crystal & space group & case & theory & remark & energy of formation [eV per atom] & experimental value \\
\hline
Ba6MnCo3O12 & C2 & - & PBE+U & - & -2.33 & - \\
C2 Sm1 V1 & P6$_3$/mmc & - & DFT (PBE) & - & -0.32 & - \\
Ba1 Nb1 O6 Sr1 Zr1 & F$\bar{4}$3m & - & DFT (PBEsol) & - & -3.14 & - \\
In2B2PBi3 & Pmm2 & - & PBE+D3(BJ) & doubtful: it includes the strain energy of another functional's geometry & 0.41 & - \\
C4 Nb5 Ta2 Ti1 & P3m1 & - & SevenNet-l3i5 (machine-learned potential) & - & -0.55 & - \\
C1 N4 Nb4 Ta1 & P$\bar{6}$m2 & - & PET-OMAD-S (machine-learned potential) & - & -1.16 & - \\
B2 C2 V1 & Pbam & - & DFT (PBE) & - & -0.07 & - \\
Bi1 O6 Sc2 Ti1 & R32 & - & DFT (LDA) & doubtful: it includes the strain energy of another functional's geometry & -2.90 & - \\
K2 Li2 Nb1 O12 Ta3 & R3 & - & DFT (PBE) & doubtful: it includes the strain energy of another functional's geometry & -2.65 & - \\
O2 Sn1 Zn1 & P4mm & - & DFT (LDA) & doubtful: it includes the strain energy of another functional's geometry & -1.36 & - \\
Hf2 N4 Si1 & Cc & - & DFT (PBE) & - & -1.32 & - \\
S1 Se1 W1 & P$\bar{3}$m1 & - & optB88-vdW & - & -0.74 & - \\
P6 Ta5 & P6$_3$/mcm & - & PET-OMat-S (machine-learned potential) & - & -0.55 & - \\
HgS & P63mc & started as P63mc (form 1) & MACE-MPA-0 (machine-learned potential) & - & -0.14 & HgS (α (cinnabar), P3121): formation enthalpy = -58.2 kJ/mol (298 K) \\
NbWCN & Pmn21 & - & PET-MAD-S 1.6 (machine-learned potential) & - & -0.64 & - \\
Cd1 O6 Sn2 Zn1 & R3 & - & PBE+D3(BJ) & doubtful: it includes the strain energy of another functional's geometry & -1.48 & - \\
L12 AuCu3 & Pm-3m & - & PET-MAD-S 1.6 (machine-learned potential) & - & -0.03 & formation enthalpy = -29 kJ/mol (320 K) \\
Ge2 O6 Sc1 Ta1 & Fm$\bar{3}$m & - & MACE-MPA-0 (machine-learned potential) & - & -2.13 & - \\
ordered Sn$_{0.125}$Ge$_{0.125}$Si$_{0.75}$ & P1 & 67% unlike-species pairs, P1 ordering & revTPSS & doubtful: it includes the strain energy of another functional's geometry & 0.09 & - \\
Mg1 O6 Sn5 & Pm & - & TPSS & doubtful: it includes the strain energy of another functional's geometry & -1.47 & - \\
Gd1 H3 O3 & P6$_3$/m & - & DFT (PBE) & - & -1.92 & - \\
Ge1 Pd1 Ti1 & P4/nmm & - & LAK & doubtful: it includes the strain energy of another functional's geometry & -0.29 & - \\
Ni2 Pd1 Ru1 Si8 & P4/mmm & - & BLYP & doubtful: it includes the strain energy of another functional's geometry & -0.10 & - \\
ordered Ru$_2$Ge$_{0.5}$Si$_{0.5}$ & P$\bar{6}$m2 & - & PET-OMat-S (machine-learned potential) & - & -0.02 & - \\
Ni1 Pd1 Si2 & P2$_1$/m & - & DFT (PBEsol) & - & -0.59 & - \\
Se2 Sn1 Sr1 & Imma & - & DFT (PBE) & - & -1.23 & - \\
21R-silicon carbide & - & - & PET-MAD-S 1.6 (machine-learned potential) & - & -0.34 & SiC (phase not stated): formation enthalpy = -65.3 kJ/mol (298 K) \\
Bi3 Br1 Se4 & C2/m & - & DFT (PBEsol) & - & -0.45 & - \\
MoSeTe & P3m1 & - & MACE-MPA-0 (machine-learned potential) & doubtful: it includes the strain energy of another functional's geometry & -0.46 & - \\
hafnium germanate & Cmmm & - & DFT (PBE) & doubtful: it includes the strain energy of another functional's geometry & -2.45 & - \\
weberite-type Na$_2$MgFeF$_7$ & - & - & PBE+U & - & -3.15 & - \\
iron orthogermanate & Fd$\bar{3}$m & - & DFT (r2SCAN) & - & -1.59 & - \\